Computed values

At the PBEsol level, CoNiCu2 intermetallic (space group Pmm2) shows a net magnetization of 0.48 μB per atom. At the r2SCAN level, Mn4N (space group Pm-3m) shows a net magnetization of 2.17 μB per atom. In experiments on it, the saturation moment per atom is 0.24 μB (0 K, magnetization). According to PBEsol, Fe2PdNi intermetallic (space group P4/mmm) (biaxially strained by -1.5% in the (001) plane) has a net magnetization of 1.60 μB per atom. According to r2SCAN, RuCoSi2 (space group P21) has a net magnetization of 0.25 μB per atom. At the PBEsol level, Li2MnF5 (lithium manganese fluoride) (space group C2/c) (remark: not the ground state) shows a net magnetization of 0.50 μB per atom. At the AM05 level, L12 Ni3Fe (space group Pm-3m) shows a net magnetization of 1.16 μB per atom. When it is measured, the saturation moment per atom is 1.183 μB (magnetic induction). According to PBEsol, CuCo2CrO4 (copper cobalt chromium oxide) (space group C2/m) has a net magnetization of 0.53 μB per atom. At the r2SCAN level, Sr2InMnO5 (space group Ima2) shows a net magnetization of 0.00 μB per atom. According to PBE+U, Na2CoRe2O8 (sodium cobalt rhenium oxide) (space group P-1) has a net magnetization of 0.08 μB per atom. According to r2SCAN+rVV10, PMnO3 (space group P4mm) (pressurized to 5 GPa) has a net magnetization of 0.73 μB per atom. At the r2SCAN level, Fe3Sn intermetallic (space group Pm-3m) shows a net magnetization of 1.98 μB per atom. As measured, Fe3Sn (P63/mmc) has a net moment of 1.7 μB/atom (at 2 K, by SQUID magnetometry, on a single crystal). According to LDA, rock salt TmN has a net magnetization of 0.99 μB per atom. According to r2SCAN, Pt4Mn3Al (space group Im-3m) (remark: not the ground state) has a net magnetization of 1.72 μB per atom. At the PBE level, BaCoSO (space group Cmcm) ((100)-layered antiferromagnetic order) shows a net magnetization of 0.00 μB per atom. At the PBE+D3(BJ) level, TiPtTe4 (titanium platinum telluride) (space group P2/m) (pressurized to 2 GPa) shows a net magnetization of 0.03 μB per atom. At the PBE level, FeCoMn2 (space group Fm-3m) shows a net magnetization of 1.76 μB per atom.